Computed values

GaSb (gallium(III) antimonide), +2% biaxial strain in the (001) plane by PBE -> V/N 30.7 Å³/atom
gallium yttrium nitride GaY$_{5}$N$_{6}$ (Amm2) by LAK -> electron effective mass 0.35 m_e
lead tin titanium oxide Pb$_{2}$SnTiO$_{6}$ (I4mm) by PBE -> E$_{f}$ -1.83 eV atom⁻¹
ordered Sn$_{0.5}$Si$_{0.5}$O$_{2}$ (P2) by r2SCAN (remark: doubtful) -> hole effective mass m$_{h}$* harmonically averaged over directions 5.001 m_e
fcc indium metal by r2SCAN -> V/N 26.1 Å³/atom [experiment: In (I4/mmm): volume = 26.14 Å³/atom (diffraction)]
Cd2AsPTe6 (Cm), on the lattice of Cd2SbPTe6 by HSE06 -> calculated bandgap energy 0.00 eV
Ru-Ni-Al compound RuNiAl$_{2}$ (P4/mmm), +1.5% shear strain between [100] and [001] by PBEsol -> ⟨d$_{NN}$⟩ 2.520 Å, minimum first-shell distance around Ru 2.529 Å, maximum distance from Ru to its first-shell neighbors 2.971 Å
ordered NiTe$_{0.5}$Se$_{0.5}$ (P-6m2), on the lattice of Cu2TeSe by PBE -> DOS near E$_{F}$ (about ±0.2 eV) 0.789 states/eV per atom, ⟨v$_{F}$⟩ 3.629 10⁵ m/s